Calculated properties

Ta4RhAl11 [C222]
functional: MACE-MPA-0 (machine-learned potential)
G_Hill: 95.56 GPa
Young's modulus (Voigt–Reuss–Hill average): 241.7 GPa

LiPC2O6 [R32]
functional: LDA
electron band mass: 2.09 m₀

Sn2AuCu3Ag2 [Pm]
functional: PBE
formation energy: 0.04 eV per atom

ScLi [P4mm]
functional: PBE
remark: doubtful: it includes the strain energy of another functional's geometry
energy difference ΔE with respect to the P4/nmm arrangement having 17% dissimilar-atom pairs: 47.45 meV atom⁻¹

BiAgNCl [R3m], P = 2 GPa
functional: r2SCAN
calculated direct gap Eg,dir: 1.637 eV

GaAl2As3 [P3m1], +2.4% biaxial strain in the (0001) plane, other dimensions held
functional: GW (G0W0@PBE)
calculated VBM–CBM gap: 1.31 eV

ZnCd2MgTe4 [Cm], ε_biax = +1% in the (001) plane
functional: PBE
strain energy per atom: 0.969 meV atom⁻¹
mean in-plane normal stress in the tension-positive convention: 0.491 GPa

SnNb2Sr3O9 [P4/mmm]
functional: SCAN
calculated VBM–CBM gap: 0.00 eV

Hf2LaKO6 [I-42m]
functional: HSE06
calculated direct gap Eg,dir: 5.616 eV

rock-salt AlAs [Fm-3m], +3% biaxial strain in the (001) plane
functional: PBE
volume per atom: 19.6 Å3/atom
expt.: unstrained AlAs (F-43m): volume 22.67 Å³/atom (diffraction)

MnSrO3 [P6_3/mmc], non-spin-polarized
functional: PBE
unit-cell parameter a: 5.449 Å
lattice parameter c: 4.734 Å
crystallographic density Dx: 5.198 g/cc
average nearest-neighbor distance: 2.051 Å

InSe [R3m], ε_biax = -0.75% in the (0001) plane
functional: PBE+D3(BJ)
strain energy per atom: 0.973 meV atom⁻¹
mean in-plane normal stress in the tension-positive convention: -0.576 GPa

TaLi7O6 [R3], uniaxial strain ε = -0.5% along [0001]
functional: LDA
average Poisson strain: 0.153 %

ZrTaTi2Si4 [Pmm2], at 3 GPa
functional: PBEsol
volume per atom: 15.0 Å3/atom

Al8Te4Se3S [P3m1]
functional: PET-OMat-S+D3(BJ) (machine-learned potential)
min. optical phonon freq. at Γ (imag. as negative): 13.21 1/cm

Sn3PbGe4 [Amm2]
functional: GFN1-xTB (tight binding)
volume per atom: 29.1 Å3/atom

Be2HgCdS4 [P3m1], uniaxial strain ε = +0.75% along [0001]
functional: PBEsol
unit-cell parameter a: 3.720 Å
lattice parameter c: 12.85 Å
crystallographic density Dx: 4.953 g/cc
average nearest-neighbor distance: 2.235 Å
shortest Cd–X distance (X in the first shell): 2.466 Å
first-shell Cd bond distance (max.): 2.485 Å

ordered GaSe0.5S0.5 [R3m]
functional: PBEsol+D3(BJ)
formation energy: -0.62 eV per atom

SnGe3Se4, sheet
functional: HSE06@PBE
remark: doubtful
VBM depth below vacuum: 4.64 eV

MnRb2Se2 [Ibam], [010], [100] shear strain component = +3.6%
functional: LDA
net magnetization: 1.00 Bohr magnetons per atom

Sc4YN5 [R-3m]
functional: PBEsol
unit-cell parameter a: 3.219 Å
lattice parameter c: 39.42 Å
crystallographic density Dx: 4.771 g/cc
average nearest-neighbor distance: 2.267 Å

ScInO3 [R32], [1-100], [0001] shear strain component = +2.25%
functional: LDA
remark: doubtful
harmonic mean of the directional hole effective masses: 1.348 m₀

ordered Ge0.2Si0.8C [I-4], uniaxial strain ε = -1% along [110]
functional: PBEsol
volume per atom: 10.6 Å3/atom

MnCoPt3Ni3 [Pmm2]
functional: PBE
volume per atom: 13.2 Å3/atom

Al3Ag [I4/mmm]
functional: WC
DOS near EF (about ±0.2 eV): 0.327 states/eV per atom
average vF: 13.40 10⁵ m/s

hexagonal MgCsCl3 [P6_3/mmc], ε_biax = +1% in the (0001) plane
functional: PET-OMat-S+D3(BJ) (machine-learned potential)
volume per atom: 28.6 Å3/atom

PtPd2Ni3Si3 [Pm], -2% biaxial strain in the (001) plane
functional: PBE
volume per atom: 13.0 Å3/atom

GeBi3SbSe7 [P3m1]
functional: LDA
formation energy: -0.28 eV per atom

VTa3B4 [Pm]
functional: PET-OMat-S (machine-learned potential)
G_Hill: 210.2 GPa
Young's modulus (Voigt–Reuss–Hill average): 503.2 GPa
Hill-averaged Poisson ratio: 0.197
longitudinal sound velocity vl (polycrystalline): 6.770 km s⁻¹
polycrystalline shear wave velocity: 4.158 km s⁻¹
θD from elastic constants: 616.6 K

In3PAsBi [Pm], ε_biax = +1.6% in the (001) plane
functional: PBE
first-shell Bi bond distance (max.): 2.915 Å
lattice strain perpendicular to the (001) planes: -0.939 %

SnGeSi4O12 [C2], ε_biax = -0.8% in the (001) plane
functional: MS2
remark: doubtful: it includes the strain energy of another functional's geometry
strain energy per atom: 0.518 meV atom⁻¹

IrFe7O12 [C2/m]
functional: PBE+U
net magnetization: 1.55 Bohr magnetons per atom